Within HSE, a (100) thin film of Nb3W4Mo4 (~14 Å thick, indexed on the ordered crystal's axes, outermost W replaced by Al) is found to have a calculated VBM–CBM gap of 0.00 eV. the tetragonal Nb2Au(100) surface [P4/nmm] (6.7 Å thick) was studied in HSE, where its calculated VBM–CBM gap equals 0.00 eV. Within HSE, the monoclinic PbSbO2I(010) surface [P2_1/m] (10.6 Å thick) is found to have a calculated VBM–CBM gap of 3.17 eV. In the lab, bulk PbSbO2I (alloy, I4/mmm) shows a band gap of 2.48 eV (UV/Vis diffuse reflectance). Within LDA, the (010) surface of Mg2GaGe [P21/m] (6.0 Å film) is found to have a calculated VBM–CBM gap of 0.00 eV.